MnMoSb (space group F-43m, no. 216) was studied in r²SCAN, where its orbital-resolved DOS at EF for Mo 4d (eV⁻¹ per Mo atom) equals 0.18, its orbital-resolved DOS at EF for Mn 3d (eV⁻¹ per Mn atom) equals 0.30, its orbital-resolved DOS at EF for Sb 5s (eV⁻¹ per Sb atom) equals 0.001 and its orbital-resolved DOS at EF for Sb 5p (eV⁻¹ per Sb atom) equals 0.031.
Within r2SCAN+U, Cr2Ti3VP6O24 (space group P1, no. 1) is found to have a m(V) of -1.52 μB.
Within r²SCAN, Al6Ir5Co (space group Cmmm, no. 65) is found to have a mean Co Bader volume of 14.9 Å3, a mean Ir Bader volume of 23.5 Å3 and a mean Al Bader volume of 4.3 Å3.
Within r²SCAN, Ga3PtY2 (space group Fmmm, no. 69) is found to have an orbital-resolved DOS at EF for Y 4d (eV⁻¹ per Y atom) of 0.55, an orbital-resolved DOS at EF for Pt 5d (eV⁻¹ per Pt atom) of 0.20, an orbital-resolved DOS at EF for Ga 4s (eV⁻¹ per Ga atom) of 0.008 and an orbital-resolved DOS at EF for Ga 4p (eV⁻¹ per Ga atom) of 0.29.
Within r²SCAN, AlRh6Sc5 (space group Immm, no. 71) is found to have a dNN(Sc–Rh) of 2.67 Å and a dNN(Rh–Al) of 2.71 Å.
Within r²SCAN, NbMg2Li3O6 (space group Fddd, no. 70) is found to have a dNN(Nb–O) of 2.00 Å, a dNN(Li–O) of 2.04 Å and a dNN(Mg–O) of 2.08 Å.
Within r2SCAN+rVV10, YKFr2At6 (space group Fm-3m, no. 225) is found to have an average net Bader charge per Fr atom of 0.86 e, an average net Bader charge per K atom of 0.78 e, an average net Bader charge per Y atom of 1.91 e and an average net Bader charge per At atom of -0.74 e.
Within r2SCAN+U shifted to the HSE06 gap, Mn3Fe2WP6O24 (space group P1, no. 1) is found to have a calculated onset–gap separation (E_onset − E_gap) of 0.00 eV, a photon energy at which the direct absorption coefficient reaches 10 μm⁻¹ of 1.72 eV, an optical absorption coefficient for vertical transitions at a wavelength of 589 nm of 4.1 per μm and an ideal solar conversion efficiency of a 0.5 micron thick PV cell without phonon-assisted absorption of 29.5 %.
Within r²SCAN, Y2Pd4Ga5 (space group Fmmm) is found to have a mean Y Bader volume of 16.1 Å3, a mean Pd Bader volume of 20.7 Å3 and a mean Ga Bader volume of 16.7 Å3.
Mo2FeLiO8 (space group P-1, no. 2) was studied in HSE, where its highest Fe on-site moment magnitude within atom-centered spheres equals 4.03 μB. As measured, it has an ordered moment of 4.23 μB (for Fe, 1.5 K, neutron powder diffraction).
Ca3Ge2Si2 (space group C2/m, no. 12) was studied in r²SCAN, where its Drude plasma energy ħΩ_p equals 2.64 eV, its root mean square (RMS) electron velocity on the Fermi surface equals 5.01 ×10⁵ m/s, its electrical resistivity times electron MFP equals 38.7 ×10⁻¹⁶ Ω m², its min. plasma freq. equals 1.73 eV, its Drude plasma energy (maximum over directions) equals 3.20 eV and its figure of merit ρλ along the optimal transport axis equals 30.9 ×10⁻¹⁶ Ω m².
Within r²SCAN, Zn5Au3La2 (space group Ibam, no. 72) is found to have a calculated band gap with SOC of 0.00 eV.
Zr6AuIn (space group Pm-3) was studied in r²SCAN, where its electric field gradient Vzz at Zr equals 11.1 ×10²¹ V/m², its electric field gradient asymmetry η at the zirconium nucleus equals 0.33, its magnitude of CQ(Zr) equals 47.3 MHz, its frequency of the uppermost Zr NQR line equals 13.9 MHz, its electric field gradient Vzz at Au equals 0.00 ×10²¹ V/m² and its electric field gradient Vzz at In equals 0.00 ×10²¹ V/m².
orthorhombic antiperovskite Ca3GeO (space group Pnma, no. 62) was studied in r²SCAN, where its ∂Eg/∂p equals -36.4 meV/GPa, its calculated band gap volume deformation potential equals 2.29 eV, its calculated derivative of the smallest direct gap with respect to ln V equals 2.29 eV and its bulk modulus B equals 62.9 GPa.
Within r2SCAN+rVV10, TlTh2Se6 (space group Immm) is found to have a dNN(Se–Se) of 2.73 Å, a dNN(Th–Se) of 2.97 Å and a dNN(Tl–Se) of 3.37 Å.
Ru2Y5Te2 (space group Cmcm, no. 63) was studied in r2SCAN+rVV10, where its density of states at the Fermi energy including spin-orbit interaction equals 0.35 per eV per atom.
Within r²SCAN, InAu8Ag2 (space group C2/m, no. 12) is found to have an electric field gradient Vzz at Ag of 4.19 ×10²¹ V/m², an electric field gradient asymmetry η at the silver nucleus of 0.30, an electric field gradient Vzz at In of 9.99 ×10²¹ V/m², an electric field gradient asymmetry η at the indium nucleus of 0.43, a magnitude of CQ(In) of 187 MHz and a frequency of the uppermost In NQR line of 30.6 MHz.
Zr4CN3 (space group Pm-3m, no. 221) was studied in r²SCAN, where its reflectivity for light of wavelength 450 nm equals 11 %, its reflectivity for light of wavelength 550 nm equals 77 %, its reflectivity for light of wavelength 633 nm equals 85 % and its reflectivity for light of wavelength 650 nm equals 85 %.
Mg2Ag3F7 (space group I4/mmm, no. 139) was studied in r²SCAN, where its compression modulus equals 85 GPa.
Within r2SCAN+rVV10, Sn4PuTe5 (space group I4/mmm, no. 139) is found to have a dNN(Sn–Te) of 3.13 Å and a dNN(Pu–Te) of 3.17 Å.
ScPb2KCl8 (space group P2/m, no. 10) was studied in r2SCAN+rVV10 shifted to the HSE06 gap, where its refractive index n (λ → ∞) equals 1.87, its ε∞ equals 3.51, its refractive index at a wavelength of 589 nm equals 1.93, its Δn (long-wavelength limit) equals 0.040, its birefringence at 589 nm equals 0.041 and its reciprocal dispersive power equals 23.
Within r2SCAN+U, Fe2CoSr3O9 (space group C2/m, no. 12) is found to have a 3d orbital population per Co atom (occupied states) of 6.8, a centroid of the occupied Co 3d PDOS (EF = 0) of -5.20 eV, a 3d orbital population per Fe atom (occupied states) of 5.6, a centroid of the occupied Fe 3d PDOS (EF = 0) of -6.03 eV, a 2p orbital population per O atom (occupied states) of 5.1 and a centroid of the occupied O 2p PDOS (EF = 0) of -2.68 eV.
Pd2BaGe (space group Cmcm, no. 63) was studied in r²SCAN, where its CIE 1976 lightness equals 74, its CIELAB a* equals 0.00, its b* equals 6 and its CIELAB chroma C* equals 6.
Within r²SCAN, Mo3W4V2 (space group P-3m1, no. 164) is found to have an average net Bader charge per V atom of 0.81 e, an average net Bader charge per W atom of -0.37 e and an average net Bader charge per Mo atom of -0.05 e.
Within r2SCAN+rVV10 shifted to the HSE06 gap, C5H4N4S (space group Ibam, no. 72) is found to have a refractive index n (λ → ∞) of 1.96, an ε∞ of 3.85, a refractive index at a wavelength of 589 nm of 2.08, a Δn (long-wavelength limit) of 0.606, a birefringence at 589 nm of 0.753 and a reciprocal dispersive power of 9.5.
Zr5Ge3Si (space group P63/mcm) was studied in r²SCAN, where its dNN(Zr–Si) equals 2.64 Å, its dNN(Zr–Ge) equals 2.82 Å and its dNN(Zr–Zr) equals 2.85 Å.
GaBa3O4F (space group I4/mcm, no. 140) was studied in r²SCAN, where its effective mass of electrons in the (001) plane equals 1.1 m0 and its electron effective mass along [001] equals 0.68 m0.
Sc5ZrRu4 (space group P4/mmm) was studied in r²SCAN, where its formation energy from the elements equals -0.47 eV per atom.
AuIrSe2 (space group R-3m) was studied in r²SCAN, where its electron effective mass equals 0.32 m0.
Within r²SCAN, Nb5H4 (space group I4/m, no. 87) is found to have an ε″ (interband, 0.5 eV) of 61, an ε″ (interband, 0.75 eV) of 43, an ε″ (interband, 1 eV) of 42, an ε″ (interband, 1.25 eV) of 35, an ε″ (interband, 1.5 eV) of 29 and an ε″ (interband, 2 eV) of 22.
Within r²SCAN, KCm2F8 (space group C2/m, no. 12) is found to have a ρλ product along the least favorable axis of 196 ×10⁻¹⁶ Ω m² and a spin polarization of the current of 100 %.
BaMg5Pt2 (space group Immm) was studied in r²SCAN, where its compression modulus equals 47 GPa.